Simulation summary

Compound  Symmetry  System  measured  Method  Calculated band gap [eV]
IrPtCu2Al4  P3m1  -  -  r2SCAN  0.00
wurtzite ZnTe  P63mc  -1.2% biaxial strain in the (0001) plane  ZnTe (P63mc): band gap 2.3 eV (nanostructure, micro-photoluminescence of single nanowires at room temperature)  r2SCAN0  3.29